formula  space group  system  theory  result  expt.
Bi2Ti4O11  C2/m  +1% uniaxial strain along [010], other dimensions held  DFT (r2SCAN)  theoretical smallest direct gap 2.881 eV  -
cesium sulfide Cs2S  Fm-3m  -  hybrid DFT (HSE06)  theoretical smallest direct gap 3.475 eV  -
kesterite-type Cu2S4SnZn  -  uniaxially strained by -3% along [001]  B1WC  theoretical smallest direct gap 1.179 eV  -
NaBC  P63/mmc  +3% biaxial strain in the (0001) plane, other dimensions held  WC  theoretical smallest direct gap 1.259 eV  -
AlIn3P3Sb  Cm  lattice fixed to that of Ga3AlP3Sb  hybrid DFT (HSE06)  theoretical smallest direct gap 1.283 eV  -
magnesium cadmium oxide Mg2CdO3  Immm  -  DFT (r2SCAN)  theoretical smallest direct gap 3.189 eV  -
CdLi2Se4Si  I-4  -  hybrid DFT (HSE06)  theoretical smallest direct gap 3.515 eV  -
rubidium carbide RbC  Immm  -  DFT-PBEsol  theoretical smallest direct gap 3.245 eV  -
cadmium mercury telluride Cd3HgTe4  R3m  -  HSE12  theoretical smallest direct gap 1.188 eV  Cd0.75Hg0.25Te (alloy, F-43m): optical gap = 1.03 eV (film, electrodeposited, annealed at 300 C, optical absorption)
OSe5Zn6  Pm  -  hybrid DFT (HSE06)  theoretical smallest direct gap 1.172 eV; hole mass (harmonic mean over directions) 0.348 m_e  -
Ba3O6Se  R-3  -  r2SCAN0  theoretical smallest direct gap 5.721 eV  -
monoclinic Ba2BiO6Ta  -  -  hybrid DFT (HSE06)  theoretical smallest direct gap 3.600 eV  Ba2BiO6Ta (R-3): band gap = 3.2 eV (film, 40 nm, optical absorption)
CdMgS2Se2Zn2  C2  under biaxial strain of -2.25% in the (001) plane  HISS  theoretical smallest direct gap 3.276 eV; energy relative to the unstrained cell 6.761 meV/atom; mean in-plane stress, positive in tension -2.087 GPa  -
GeHf3O8  I-42m  -  optB88-vdW  theoretical smallest direct gap 4.843 eV  -
BaHfO8P2  P-3m1  under biaxial strain of -1.5% in the (0001) plane  v2-sregTM  theoretical smallest direct gap 4.715 eV  -
calcium lead bromide Ca2PbBr6  C2/m  -  r2SCAN+D3(BJ)  theoretical smallest direct gap 3.903 eV  -
lutetium tantalum oxide LuTaO4  P2/c  uniaxially strained by +0.8% along [010]  r2SCAN+rVV10  theoretical smallest direct gap 4.952 eV  -
cesium potassium silver oxide CsKAg2O4  C2  ε_biax = -3% in the (001) plane, all other strains zero  optB88-vdW  theoretical smallest direct gap 1.645 eV  -
AlB2InP4  Pmm2  -  HLE17  theoretical smallest direct gap 1.297 eV  -
N2O3Sc4  C2/m  -  hybrid DFT (HSE06)  theoretical smallest direct gap 3.261 eV  -
MgPb3SnTe5  R3m  -  B3LYP  theoretical smallest direct gap 1.540 eV  -
AsHgLaO  P4/nmm  -  rMGGAC  theoretical smallest direct gap 1.060 eV  -
In3Ga2AlP6  P-4m2  on the lattice of In3Ga2AlAs6  DFT-PBEsol  theoretical smallest direct gap 0.483 eV  -
MoO8SiY2  I-4  -  DD-RSH-CAM  theoretical smallest direct gap 5.272 eV  -
SiO2  Ibam  -1.2% uniaxial strain along [100]  DD-RSH-CAM  theoretical smallest direct gap 11.03 eV  unstrained SiO2 (P42/mnm): optical gap = 8.75 eV (single crystal, 290 K, optical absorption threshold)
Na3As-type Na3Sb  -  at 4 gigapascals  hybrid DFT (HSE06)  theoretical smallest direct gap 1.439 eV  Na3Sb (α, P63/mmc) at ambient pressure: band gap = 1.1 eV
AgF6Sb  R-3  at 12 gigapascals  DFT (LDA)  theoretical smallest direct gap 1.291 eV  -
BaSSe3Sr5Te2  Cm  -  hybrid DFT (HSE06)  theoretical smallest direct gap 2.734 eV  -
scandium gallium nitride Sc2GaN3  I4/mmm  under biaxial strain of -1% in the (001) plane  DFT-PBEsol  theoretical smallest direct gap 0.366 eV  -
Pb4SeTe3  P4/mmm  under biaxial strain of -3% in the (110) plane  hybrid DFT (HSE06)  theoretical smallest direct gap 0.548 eV; energy relative to the unstrained cell 25.84 meV/atom; mean in-plane stress, positive in tension -4.507 GPa  -
stannite-type CdCu2SiTe4  -  under biaxial strain of +0.5% in the (001) plane  evGW@r2SCAN  theoretical smallest direct gap 1.157 eV  -
RbZnSbI6  P312  -  DFT-PBEsol  theoretical smallest direct gap 2.354 eV  -